Computed values

Task: estimate the Stillinger-Weber (force field) result for CdZn5Te6 in P3m1.
Answer: cell volume per atom 29 Å^3/atom

As measured, unstrained RhTi (P4/mmm) has a volume of 14.95 Å³/atom (diffraction).
Task: estimate the PBEsol result for L10 RhTi (-2% biaxial strain parallel to (001)).
Answer: cell volume per atom 14 Å^3/atom

Q: What does vdW-DF3-opt1 give for GaTlSTe in P3m1 (+3% biaxial strain parallel to (0001))?
A: The cell volume per atom is 30 Å^3/atom.

Q: What does PBEsol give for platinum gallium germanide (Pt6GaGe) in I-42m (-1.6% biaxial strain parallel to (001))?
A: The cell volume per atom is 15 Å^3/atom.

Measurements on Ti3Sb (Pm-3n) find a volume of 17.76 Å³/atom (diffraction).
Q: What does r²SCAN give for titanium antimonide (Ti3Sb) in Pm-3n?
A: The cell volume per atom is 18 Å^3/atom.

Task: estimate the PET-OMat-S (machine-learned potential) result for CdNa2STe in P3m1.
Answer: cell volume per atom 27 Å^3/atom

Q: What does PBEsol give for barium lanthanum tantalum oxide (Ba2LaTaO6) in P21/c?
A: The cell volume per atom is 16 Å^3/atom.

Q: What does HSE06 give for PdCuSn4 in P4/mmm (+0.75% uniaxial strain along [001])?
A: The cell volume per atom is 23 Å^3/atom.

In experiments on InF3 (R-3c), the volume is 15.19 Å³/atom (diffraction).
Task: estimate the PET-OMat-S (machine-learned potential) result for InF3 in R-3c.
Answer: cell volume per atom 16 Å^3/atom

Q: What does SOGGA give for ZnCuAgGeTe4 in I-4?
A: The cell volume per atom is 28 Å^3/atom.

Task: estimate the r²SCAN result for Ni2Ru3GeSi4 in Amm2.
Answer: cell volume per atom 12 Å^3/atom

Task: estimate the PET-OMat-S (machine-learned potential) result for Cr2ZnN in P63/mmc (remark: doubtful: it relaxed to a cell whose proportions differ from the given one's by over 8%).
Answer: cell volume per atom 11 Å^3/atom

Q: What does SevenNet-l3i5 (machine-learned potential) give for vanadium nickel silicide (VNiSi) in P-62m (remark: not the ground state)?
A: The cell volume per atom is 12 Å^3/atom.

Task: estimate the r²SCAN result for Al4NPAs2 in P3m1.
Answer: cell volume per atom 19 Å^3/atom

Q: What does SCAN give for SrGeCl6 in Fm-3m?
A: The cell volume per atom is 34 Å^3/atom.

Q: What does r²SCAN give for hafnium tungsten carbide (Hf2W2C3) in C2/m?
A: The cell volume per atom is 13 Å^3/atom.